* NbZrCrN3 (space group No. 107): PET-OMat-S (machine-learned potential) average volume per atom 10.9 Å³ per atom
* Mo3Si (space group Fm-3m): PBEsol average volume per atom 14.5 Å³ per atom [experiment: Mo3Si (Pm-3n): volume = 14.64 Å³/atom (diffraction)]
* SnGeSi10 (space group No. 8): PET-OMat-S (machine-learned potential) average volume per atom 21.7 Å³ per atom
* rutile TiO2: SCAN average volume per atom 10.4 Å³ per atom [experiment: volume = 10.41 Å³/atom (diffraction)]
* CdSiN2 (space group R3m), at 8 GPa: PBE average volume per atom 11.9 Å³ per atom
* Pt2NiCu3 (space group No. 164): MACE-MPA-0 (machine-learned potential) average volume per atom 13.4 Å³ per atom
* NbReS2Te2 (space group No. 31): rev-vdW-DF2 average volume per atom 22.2 Å³ per atom
* V6AlSb (space group P-6m2), at 7.5 GPa: PBEsol average volume per atom 13.7 Å³ per atom
* SiSn (space group Pm-3m): r2SCAN average volume per atom 21.1 Å³ per atom
* ZrScAuGa (space group No. 216): PBEsol average volume per atom 18.9 Å³ per atom
* Cd2SSe (space group P-4m2), -1.5% biaxial strain in the (110) plane: LDA average volume per atom 25.7 Å³ per atom
* Ti3PtPd2Ge3 (space group No. 38): PBE average volume per atom 15.9 Å³ per atom
* Ti2Nb5 (space group No. 12), -2% isotropic strain within the (001) plane: MACE-MPA-0 (machine-learned potential) average volume per atom 17.8 Å³ per atom
* TaW2 (space group P-3m1): EAM (force field) average volume per atom 16.5 Å³ per atom
* NiCuSe2S2 (space group No. 10): PBEsol average volume per atom 16.7 Å³ per atom
* hcp Rh: PET-MAD-S 1.6 (machine-learned potential) average volume per atom 13.8 Å³ per atom [experiment: Rh (Fm-3m): volume = 13.75 Å³/atom (diffraction)]